{"formula": "trigonal CsZr₂As₃", "sg": "P-3m1, no. 164", "xc": "r²SCAN", "mass density [g/cm³]": 5.72, "decomposition energy (negative if stable) [meV per atom]": 27, "atomization energy per atom [eV per atom]": 4.50, "density of states at the Fermi energy [per eV per atom]": 0.21}
{"formula": "α-Pt₂Si(213) slab", "xc": "r²SCAN", "work function Φ [eV]": 5.2, "lab value": "Pt2Si (I4/mmm): work function = 5.17 eV (photoemission in ultrahigh vacuum)"}
{"formula": "rhombohedral KSbO₃", "sg": "R-3, no. 148", "xc": "rev-vdW-DF2", "cell volume per atom [Å^3/atom]": 16, "lab value": "volume = 15.11 Å³/atom (diffraction)"}
{"formula": "Pb2MgUO6", "sg": "P21/c", "xc": "r²SCAN", "magnetization M [μB/atom]": 0.0}
{"formula": "⅓ Cl + ⅓ F + ⅓ H on diamond (111) at +1% strain", "xc": "GGA-PBEsol", "remark": "counted from the hydrogen-terminated face", "induced surface stress [N/m]": -3.28}
{"formula": "Ba2CuSi", "sg": "Pmmn", "case": "(001) surface", "xc": "RPBE", "remark": "on (001), nearest to Ba and Cu", "RPBE activation energy for H₂ dissociation from the gas phase [eV]": 0.19, "H₂ dissociation TS energy (RPBE) [eV]": 0.19, "E_ads(dissociated H₂, adjacent fragments, RPBE) [eV]": -0.84}
{"formula": "cubic Ba₂YTaO₆", "case": "ion: Cu, by: interstitial, directions: 1", "xc": "r2SCAN (on a learned potential's structures, which DFT didn't relax again where its forces were small, with any size correction from that potential's own relaxations)", "Cu interstitial migration energy E_m [eV]": 1.36}
{"formula": "half-Heusler LiMgBi", "sg": "F-43m", "xc": "HSE", "theoretical minimum direct band gap [eV]": 0.74, "lab value": "band gap = 0.4 eV (antifluorite type)"}
{"formula": "Ba–O pair in the 400 nm Ga₁₅In₂₁N₃₆ layer doped at 1×10¹⁷ cm⁻³", "xc": "VASP (PBE+U)", "defect level position above E_v [eV]": 0.5585, "voltage at open circuit [V]": 0.891, "log10 of the dark current per unit area [A/cm²]": -12.9}
{"formula": "tetragonal CsAuH₂", "sg": "P4/mmm, no. 123", "xc": "DD-r2SCANH with spin-orbit coupling", "theoretical VBM–CBM gap [eV]": 3.8}
{"formula": "rhombohedral Lu₃O₃SCl", "sg": "R-3m, no. 166", "case": "gap: HSE06, wavelength: 589, thickness: 500", "xc": "r2SCAN+rVV10 with independent particles and HSE06's gap", "difference in optical absorption threshold between polarizations [eV]": 0.55, "optical absorption coefficient α at 589 nm [per μm]": 0.00, "electronic contribution to the relative permittivity at the independent-particle level": 4.37, "V_d": 35.7}
{"formula": "TaC/10 ML AlN/GaN under +0% strain with In in channel plane 4", "xc": "Our DFT code (LDA)", "remark": "planes in order from the GaN", "sheet carrier concentration [10¹²/cm²]": 17.7, "mean energy barrier height [eV]": 2.18, "buckling of the flattest nitride plane [Å]": 0.55, "2D electron gas depth [Å]": 7.53, "subband spacing [eV]": 1.01}
{"formula": "GeS", "sg": "P4/nmm", "xc": "r2SCAN+D4", "E_form [eV per atom]": -0.1, "lab value": "GeS (orthorhombic, Pnma): formation enthalpy = -69 kJ/mol"}
{"formula": "Cu: the Cu(100) surface with 1 Cu and 2 Si added, structure f45df7", "xc": "r²SCAN", "total energy change from the initial state [eV]": -0.19}
{"formula": "orthorhombic PtIrBrCl₇", "sg": "C222, no. 21", "xc": "HSE", "theoretical minimum direct band gap [eV]": 2.37}
{"formula": "vacant four-coordinate lattice site next to Ti in Y₂O₃ at a chemical potential offset Δμ(O) = −4 eV", "xc": "HSE", "thermodynamic trap depth for the first electron [eV]": 2.40, "relaxation energy for the first trapped electron [eV]": 1.21, "defect correlation energy U [eV]": 0.153, "binding energy [eV]": 0.514}
{"formula": "matlockite-type SrClF", "sg": "P4/nmm", "xc": "r2SCAN+rVV10", "mass density [g/cm³]": 4.05, "decomposition energy (negative if stable) [meV per atom]": -63, "atomization energy per atom [eV per atom]": 5.06}
{"formula": "GaAs, doped with 10^17.3 cm⁻³ Be, grown at 900 °C with anion share 0.5 and 10^−1 bar of hydrogen, annealed at 725 °C", "xc": "VASP (PBEsol)", "remark": "in holes, at the solubility limit", "log10 of the maximum achievable doping in cm⁻³": 20.77}
{"formula": "tetragonal BaGa₂Si₂", "sg": "I4/mmm, no. 139", "xc": "r²SCAN", "cell volume per atom [Å^3/atom]": 23}
{"formula": "rhombohedral TiV₂Ru₅Ge₂", "sg": "R3m, no. 160", "xc": "r²SCAN", "remark": "the magnetic order is undecided", "maximum local magnetic moment [Bohr magnetons]": 1.21, "spontaneous magnetization [T]": 0.17, "modulus of the electron spin polarization P(E_F) [%]": 99, "energy by which FM order is favored over the best competing order [meV per magnetic atom]": 0.0}
{"formula": "LaMg2", "sg": "Fd-3m", "case": "ion: H, by: interstitial", "xc": "the learned potential PET-MAD (on structures that it relaxed and DFT didn't)", "H interstitial migration barrier (MLIP) [eV]": 0.16, "ML-potential 3D percolation barrier for interstitial H migration [eV]": 0.16}
{"formula": "rhombohedral CaYS₂", "sg": "R-3m, no. 166", "xc": "r²SCAN", "surface energy of the most stable facet and termination [J m⁻²]": 0.63, "WF of the most easily formed facet in its most stable termination [eV]": 2.03}
{"formula": "hexagonal GdGaAl", "sg": "P-6m2, no. 187", "xc": "r²SCAN", "cell volume per atom [Å^3/atom]": 22}
{"formula": "cubic AgCu₃Cl₄", "sg": "P-43m, no. 215", "xc": "r2SCAN+rVV10", "E_form [eV per atom]": -0.6}